DFT results

formula & symmetry & system & functional & remark & result & experiment \\
\hline
ordered Sn0.5Ge0.5Se & No. 160 & - & rev-vdW-DF2 & without LO-TO splitting & highest zone-center phonon frequency 170 cm⁻¹ & - \\
orthorhombic Ni3Sb & - & uniaxial strain ∥ [001]: +2% & GGA-PBE & - & volume 13 Å³ per atom & unstrained Ni3Sb (Pmmn): volume = 13.02 Å³/atom (diffraction) \\
Co1 Cu7 In4 & No. 164 & - & PET-OMat-S (machine-learned potential) & - & volume 15 Å³ per atom & - \\
Au5 K1 & No. 191 & - & MACE-MPA-0 (machine-learned potential) & - & lowest optical phonon at the zone centre (negative if imaginary) 55.76 cm⁻¹ & - \\